Mg2HgCd3S3Te3 in P31m; vdW-DF-C09; volume: 28.6 Å3/atom
SnCeO₄ in P4/nmm, superlattice with 2/2 periodicity; DFT (LDA); volume: 11.8 Å3/atom
MgCaCs₂As₂ in P-4m2; PET-OMat-S (machine-learned potential); volume: 34.8 Å3/atom
Ni₂Mo in Cmcm; DFT (LDA); volume: 11.6 Å3/atom
AgCeGe in P6₃mc; DFT (PBEsol); volume: 21.6 Å3/atom; vs lab value: volume = 22.98 Å³/atom (diffraction)
Al₂TeSe₄ in I4/m, ε_biax = +2% in the (001) plane; DFT (r2SCAN); volume: 27.8 Å3/atom
AlB₂P₃ in P3m1; PET-OMat-S (machine-learned potential); volume: 14.5 Å3/atom
CdMnIn₂F₆ in Fm-3m; DFT (r2SCAN) (remark: not the ground state); volume: 16.1 Å3/atom
ordered Sc₂TiMg₀.₅Zn₀.₅N in I4/mmm; hybrid DFT (HSE06); volume: 16.3 Å3/atom
CSi11 in P3m1; PET-MAD-S 1.6 (machine-learned potential); volume: 18.5 Å3/atom
PbRaTeO₆ in P312; PET-MAD-S 1.6 (machine-learned potential); volume: 17.2 Å3/atom
Ga₂MgTe₄ in P-42m; hybrid DFT (HSE06); volume: 32.5 Å3/atom
ordered In₀.₅Al₀.₅P in R3m, ε_biax = +3% in the (11-20) plane; GFN1-xTB (tight binding); volume: 24.8 Å3/atom
TiGd₃O in P-4m2; DFT (r2SCAN) (remark: doubtful); volume: 22.8 Å3/atom
delafossite CuInO₂ in R-3m; DFT (PBEsol); volume: 13.5 Å3/atom; vs lab value: volume = 13.60 Å³/atom (diffraction)
half-Heusler SnPtTi in F-43m; TM; volume: 19.5 Å3/atom; vs lab value: volume = 19.48 Å³/atom (diffraction)
AuAgY₂Ca₂Te₆ in Amm2; r2SCAN+D3(BJ)-ATM; volume: 29.1 Å3/atom
IrMo₂ in I4/mmm; r2SCAN+SOC; volume: 15.2 Å3/atom
ZnK₂GeCl₆ in R3, ε_biax = -1.5% in the (10-10) plane; DFT (PBEsol); volume: 30.4 Å3/atom
Y4AsSb3 in Cmmm; PET-MAD-S 1.6 (machine-learned potential); volume: 28.5 Å3/atom
ordered CsNa₀.₅Li₀.₅Te₀.₂₅Se₀.₇₅ in Fmm2, under 4.5 GPa; DFT (r2SCAN); volume: 28.4 Å3/atom
MoZrS₄ in Pm; rVV10; volume: 20.3 Å3/atom
ordered Sn₀.₂₅Si₀.₇₅ in P3m1; PET-OMAD-S (machine-learned potential); volume: 23.3 Å3/atom
K₃SbTe₄ in I-43m; SCAN+rVV10; volume: 37.6 Å3/atom